In the lab, AgGaSeS (alloy, I-42d) shows a band gap of 2.33 eV (nanostructure, UV-vis absorption edge extrapolation). At the DD-r2SCANH with spin-orbit coupling level, monoclinic AgGaSeS (#9) shows a computed energy gap of 2.11 eV. According to DFT-HSE06, tetragonal AgHg2GaS4 (#82) has a computed energy gap of 1.11 eV.